Computed values

| Formula | Symmetry | Case | Method | Remark | Result | experiment |
|---|---|---|---|---|---|---|
| 4H-ZnSe | P63mc | - | LDA | - | volume 21.8 Å³/atom | ZnSe (F-43m): volume = 22.55 Å³/atom (diffraction) |
| HgGeSe2 | - | 2D slab, double layer, 180° relative rotation, Se facing a hollow of the other layer | PBEsol | - | density of states within about 0.2 eV of the Fermi level 0.197 states/eV per atom | - |
| AsSbSe2Te | - | 2D slab, bilayer, 180° twist, Se on top of Te | HSE03 | doubtful: the k-points may have missed a band edge, or a crossing of bands | calculated band gap 0.72 eV | - |
| Fe2Ni2Co | P4/m | 1 + 1 superlattice | SevenNet-l3i5 (machine-learned potential) | - | energy of formation -0.09 eV/atom | - |
| orthorhombic Mg2CdAsP | Pmm2 | 1/1 superlattice | MACE-MPA-0 (machine-learned potential) | - | volume 21.0 Å³/atom | - |
| MgSiS3 | - | 2D slab, two monolayers in the same orientation, sulfur above silicon | LDA | - | density of states within about 0.2 eV of the Fermi level 0.322 states/eV per atom | - |
| trigonal ordered InSb0.5As0.5 | P3m1 | 2/2 superlattice | PBE | - | density 5.359 g/cm³; mean distance to the nearest neighbour 2.746 Å; lattice constant a 4.529 Å; lattice constant c 14.87 Å; mean distance from Sb to its 4 nearest neighbours 2.835 Å; mean distance from As to its 4 nearest neighbours 2.726 Å | - |
| Bi2Te2S | - | 2D slab, bilayer, 180° twist, Te on top of S | RPBE+D3 | - | ionization energy 5.18 eV | - |
| monoclinic PdRuCo8 | P2/m | 1/1 superlattice | r2SCAN | - | density of states within about 0.4 eV of the Fermi level 0.842 states/eV per atom; spin polarisation near the Fermi level -57.08 %; largest spin moment on one atom 2.034 μB | - |
| monoclinic TaNbMo2S8 | Pm | 2/2 superlattice | LDA | - | density of states within about 0.4 eV of the Fermi level 0.526 states/eV per atom | - |
| Ge2SbScSe5 | - | 2D slab, parallel-stacked bilayer with Se directly above non-interfacial Se | rev-vdW-DF2 | - | lattice constant a 3.965 Å; mean distance to the nearest neighbour 2.759 Å; height between the outermost atoms 29.22 Å; spacing of the two layers' centres 16.09 Å | - |
| orthorhombic Ta3AsP2 | Imm2 | - | PBE | - | energy of formation -0.80 eV/atom | - |
| PtSe2 | - | 2D slab, parallel-stacked bilayer with Se directly above non-interfacial Se | HSE06@PBE | - | calculated smallest direct gap 1.277 eV | - |
| cubic BaSnO3 | Pm-3m | - | PBE | - | calculated band gap 0.94 eV | band gap = 3.1 eV (perovskite) |
| HfTiNbN3 | P3m1 | - | PET-OMAD-S (machine-learned potential) | - | bulk modulus 277 GPa | - |
| InGaS2 | - | sheet | r2SCAN+D3(BJ) | doubtful: it includes the strain energy of another functional's geometry | energy of formation -0.71 eV/atom | - |